{"compound": "ordered NbAs0.5P0.5", "space_group": "Imm2, no. 44", "method": "vdW-DF-cx", "remark": "doubtful", "D(E) averaged from about 0.2 eV below to about 0.2 eV above EF [states/eV per atom]": 0.176, "mean magnitude of the group velocity on the Fermi surface [10⁵ m/s]": 3.104}
{"compound": "Nb2ZrC3", "space_group": "P-3m1, no. 164", "method": "GGA-PBE", "D(E) averaged from about 0.2 eV below to about 0.2 eV above EF [states/eV per atom]": 0.316}
{"compound": "rock salt terbium nitride", "method": "revTPSS", "mean magnitude of the group velocity on the Fermi surface [10⁵ m/s]": 1.405, "max. atomic spin moment ms [μB]": 5.799, "measured": "ordered moment = 7 μB (powder, for Tb, neutron diffraction)"}
{"compound": "NaAgPdH4", "space_group": "P4/nmm, no. 129", "method": "GGA-PBE", "ρ_calc [g/cc]": 4.722, "mean distance to the closest neighbouring atom [Å]": 1.881, "lattice parameter a [Å]": 5.236, "unit cell dimension c [Å]": 6.191}